Task: estimate the BEEF-vdW result for ZnIn3PSe4 (P1, #1).
Answer: average volume per atom 28.6 Å³/atom

Q: What does HSE give for NiIn2SnBi (P3m1, #156)?
A: The average volume per atom is 24.7 Å³/atom.

Task: estimate the LAK result for AuSn (P-6m2, #187).
Answer: average volume per atom 26.7 Å³/atom
In experiments on AuSn (P63/mmc), the volume is 22.35 Å³/atom (diffraction).

Q: What does r2SCAN-L give for MoPd4 (I4/m) (+1% biaxial strain in the (001) plane)?
A: The average volume per atom is 15.2 Å³/atom.

Task: estimate the SCAN result for B27 TiSi.
Answer: average volume per atom 14.7 Å³/atom

Task: estimate the PBEsol+D3(BJ) result for CdZn2S3 (P3m1, #156) (pressurized to 1.5 GPa).
Answer: average volume per atom 20.3 Å³/atom

Q: What does HSE give for Mg3Ca (Pm-3m)?
A: The average volume per atom is 27.3 Å³/atom.

Task: estimate the optPBE-vdW result for CsK2Au3Bi2 (R-3m, #166).
Answer: average volume per atom 34.1 Å³/atom

Task: estimate the GGA-PBEsol result for ZrV3C4 (Pm-3m).
Answer: average volume per atom 9.8 Å³/atom

Task: estimate the HSE12s result for Sc2Ru3In (Cmmm, #65).
Answer: average volume per atom 16.1 Å³/atom

Task: estimate the LDA result for AgCdI3 (C2/m, #12).
Answer: average volume per atom 33.1 Å³/atom

Task: estimate the HSE result for HfAl5 (Cmmm, #65) (ε_[001] = -1%, uniaxial).
Answer: average volume per atom 16.8 Å³/atom